compound	space group	case	functional	remark	result	lab value
S1 Se3 W2	P3m1, trigonal	-	r2SCAN+rVV10	-	highest Gamma-point phonon wavenumber of the calculated cell 417.8 1/cm	-
Al1 Cl6 Y1	C2, monoclinic	-	r2SCAN+D3(BJ)	-	atomic volume 26.1 Å³ per atom	-
Nb2TaRh	P4/mmm	-	PET-OMat-S (machine-learned potential)	-	formation energy per atom -0.21 eV atom⁻¹	-
Br6 Hf1 Mn1	R-3, rhombohedral	-	WC	doubtful	hole effective mass m_h* harmonically averaged over directions 1.174 m₀	-
NiAs-type MgTe	P63/mmc, hexagonal	(0001) plane strained biaxially by +1%	DFT-PBEsol	without LO-TO splitting	ω_max(Γ) 304 1/cm	-
Au1 Ga1 Sc1 Ti1	P4mm, tetragonal	-	HSE12	-	calculated electronic band gap 0.00 eV	-
Ni5 Pb1	R32, rhombohedral	in the Pd5Pb lattice	PBEsol+DMFT	-	maximum long-time d-shell magnetic moment in the paramagnetic phase 0.532 μB; maximum equal-time d-shell moment 1.036 μB; effective mass enhancement 3.285	-
Ge2 Mg3 Pt1 Zn3	P-62m, hexagonal	-	optB88-vdW	-	formation energy per atom -0.37 eV atom⁻¹	-
Cd5 S1 Se5 Zn1	R3, rhombohedral	(0001) plane strained biaxially by -1%	DFT-r2SCAN	-	min. optical phonon freq. at Γ (imag. as negative) 35.92 1/cm	-
K2ZnSe2	Ibam	-	MACE-MPA-0+D3(BJ) (machine-learned potential)	-	formation energy per atom -1.08 eV atom⁻¹	-
LaAl2Si2	P-3m1	+2% biaxial strain in the (0001) plane	DFT-r2SCAN	-	length of lattice vector a 4.310 angstrom; unit-cell parameter c 6.936 angstrom; ρ_calc 3.705 g/cm3; average nearest-neighbor distance ⟨d_NN⟩ 2.641 angstrom; minimum first-shell coordination distance d_min of Si 2.517 angstrom; maximum first-shell Si–neighbour separation r_max 2.562 angstrom	-
I1 S1 Sc1	R-3m, rhombohedral	in the YSI lattice	LDA (VWN)	-	calculated minimum direct energy gap 1.905 eV	-
HfZrSe2Te2	C2/m	-	MS-PBEl	-	electronic density of states near the Fermi level (within about 0.2 eV) 0.125 states/eV per atom	-
Mo3 Ta1 Zr2	P2/m, monoclinic	-	DFT (LDA)	-	electronic density of states near the Fermi level (within about 0.2 eV) 1.085 states/eV per atom	-
Cd1 Se1 Te2 Zn2	Imm2, orthorhombic	-	OFR2	doubtful: it includes the strain energy of another functional's geometry	formation energy per atom -0.55 eV atom⁻¹	-
Cs4 Pt2 S2 Se1 Te1	Cm, monoclinic	-	DFT-HSE06	-	ρ_calc 6.075 g/cm3; average nearest-neighbor distance ⟨d_NN⟩ 2.889 angstrom; length of lattice vector a 8.783 angstrom; b 10.83 angstrom; unit-cell parameter c 7.624 angstrom; cell angle beta (conventional cell) 116.0 degrees	-
K1 Na1 O2 Zn1	C2/c, monoclinic	-	PBEsol+D3(BJ)	-	atomic volume 14.5 Å³ per atom	K1 Na1 O2 Zn1 (P21/c): volume 15.13 Å³/atom (diffraction)
Cu1 Sc1 Si1	P63/mmc, hexagonal	-	DFT-r2SCAN	-	length of lattice vector a 4.037 angstrom; unit-cell parameter c 6.749 angstrom; ρ_calc 4.761 g/cm3; average nearest-neighbor distance ⟨d_NN⟩ 2.513 angstrom; minimum first-shell coordination distance d_min of Sc 2.878 angstrom; maximum first-shell Sc–neighbour separation r_max 2.878 angstrom	Cu1 Sc1 Si1 (TiNiSi type, Pnma): density 4.81 g/cm³ (X-ray density, X-ray diffraction)
tetragonal PbTiO3	-	-	PBEsol on HSE06 bands + spin-orbit coupling	-	300 K hole mobility μ_p, avg. over crystal directions 61.73 cm2/V·s; hole mobility in the ab plane at 300 K 77.16 cm2/V·s; μ_h (∥ c, 300 K) 30.89 cm2/V·s	-
Ga1 In2 N5 Sc2	R3m, rhombohedral	-	DFT-PBEsol	-	elastic stiffness constant C33 380.3 GPa; elastic stiffness constant C44 90.55 GPa; Poisson's ratio (Hill) 0.276; longitudinal acoustic velocity (polycrystalline average) 7.122 km s⁻¹; polycrystalline transverse sound velocity 3.965 km s⁻¹; elastic-constant Debye temperature T_D 584.6 K	-
In1 V2	I4/mmm, tetragonal	-	DFT-r2SCAN	-	atomic volume 15.9 Å³ per atom	-
Sb4Se4I3Cl	Cm	-	rVV10	-	atomic volume 32.7 Å³ per atom	-
Au1 Mg1 Si2 Sr1	I-4m2, tetragonal	-	DFT-HSE06	-	electronic density of states near the Fermi level (within about 0.2 eV) 0.188 states/eV per atom	-
Ni2 Pt1 Y3	P4/mmm, tetragonal	-	DFT-r2SCAN	-	ρ_calc 8.078 g/cm3; average nearest-neighbor distance ⟨d_NN⟩ 2.946 angstrom; length of lattice vector a 3.403 angstrom; unit-cell parameter c 10.28 angstrom; avg. NN distance at the Pt site (8 neighbors) 2.984 angstrom	-
Cd3 Hg2 Mg1 S6	P3m1, trigonal	-	HISS+SOC	-	calculated minimum direct energy gap 1.795 eV; hole effective mass m_h* harmonically averaged over directions 0.428 m₀	-
Pb6S5	C2/m	-1% biaxial strain in the (001) plane	DFT-PBEsol	-	min. optical phonon freq. at Γ (imag. as negative) 34.26 1/cm	-
Co1 Mo2 Ru1 W1	Fmm2, orthorhombic	-	SOGGA11	-	electronic density of states near the Fermi level (within about 0.4 eV) 1.054 states/eV per atom	-
Zr2MoPd	P4/mmm	-	BEEF-vdW	-	electronic density of states near the Fermi level (within about 0.2 eV) 0.659 states/eV per atom; average Fermi velocity 3.692 10⁵ m/s; isotropic shear modulus μ (Hill approximation) 48.54 GPa; Young's modulus E in the Hill approximation 130.5 GPa; elastic stiffness constant C11 229.3 GPa; elastic stiffness constant C12 104.7 GPa	-
Ga1 Ge1 Ir2 Sr2	P4mm, tetragonal	-	DFT-PBEsol	-	bulk elastic modulus 52 GPa	-
Br6 K2 Ru1	Fm-3m, cubic	-	DFT-r2SCAN	-	formation energy per atom -1.25 eV atom⁻¹	-
C2 N1 O3 Y6	C2/m, monoclinic	-	DFT-r2SCAN	-	atomic volume 14.9 Å³ per atom	-
CrSe2	Pa-3	-	DFT-PBEsol	without LO-TO splitting	ω_max(Γ) 266 1/cm	-